r²SCAN predicts that NaLi2C12 (space group P6/mmm) has a volume of 8.8 Å³ per atom. r²SCAN gives Sc7Ti4N12 (space group P-1, #2) a calculated density of 4.42 g/cm^3, a cohesion energy of 6.52 eV per atom and a Fermi-level density of states of 0.134 per eV per atom. r²SCAN gives Ag2PdO3 (space group C2/m) a magnetic moment of 0.00 μB per atom. r2SCAN+rVV10 predicts that (NF3)(CF4) (space group P21/m) has a formation enthalpy of -1.38 eV per atom. r²SCAN predicts that ordered Mg0.25Hg0.75As4 (space group P1, #1) has a bulk modulus B_0 of 39 GPa. an optimally tuned hybrid with spin-orbit coupling predicts that ordered PdI1.5Br0.5 (space group P21, #4) has a computed energy gap of 2.22 eV. Boltzmann equation in r2SCAN predicts that RbPO3 (space group P-421c, #114) (temperature: 300) has a κ_l,avg at room temperature (r²SCAN) of 0.55 W/(m K), a minimum over directions of the lattice thermal conductivity κ_l at room temperature from r2SCAN Boltzmann transport of 0.48 W/(m K), a max/min LTC anisotropy at room temperature (DFT-r2SCAN + BTE) of 1.22, a mean relative phonon linewidth at room temperature (BTE, r2SCAN) of 6.90 % and a Wigner coherence term as a fraction of the total lattice thermal conductivity at room temperature (r2SCAN, Boltzmann transport) of 51.00 %. r²SCAN predicts that Ta7WGe8As8 (space group P4mm) has an elastic shear modulus of 104 GPa and an elastic modulus (E) of 257 GPa. r²SCAN gives CaCo2O4 (space group Cmcm, #63) (remark: the magnetic order is undecided) a magnetic moment of 0.00 μB per atom. HSE gives Cs6ZnTl6Ge6 (space group R-3, #148) (temperature: 300) a BTE-predicted c-direction phonon thermal conductivity κ_ph at room temperature in HSE06 of 0.22 W/(m K). GGA-PBEsol gives CaHfZrN3 (space group P3m1, #156) (wavelength: 555, thickness: 200) a smallest principal plasma frequency ħω_p of 3.00 eV, an ω_p,mid/ω_p,max (principal values) of 1, a transparency bandwidth above the lowest plasmon energy of 0.00 eV, a R at 555 nm of 15 %, a plasmonic figure of merit −ε′/ε″ at 555 nm of 0.00 and a L* of 48. GGA-PBEsol gives W3O6(P2O7) (space group P-62m, #189) a volume of 14.2 Å³ per atom. When W3O6(P2O7) (Pnma) is measured, the volume is 13.77 Å³/atom (diffraction).